hexagonal LaCl₃ in P6₃/m, #176
functional: DFT (PBE)
remark: without LO-TO splitting
ω_max(Γ): 240 cm^-1
lab value: highest zone-centre phonon = 217 cm⁻¹ (Raman scattering)

Ge3Si3N8 in R3
functional: DFT (PBE)
remark: without LO-TO splitting
ω_max(Γ): 882 cm^-1

ordered Mg₀.₅Zn₀.₅Te in P3m1, #156, (0001) plane strained biaxially by +0.8%
functional: DFT (PBEsol)
remark: without LO-TO splitting
ω_max(Γ): 259 cm^-1

SnS₂, nanosheet, +4.5% in-plane biaxial strain
functional: DFT (PBEsol)
remark: without LO-TO splitting
ω_max(Γ): 323 cm^-1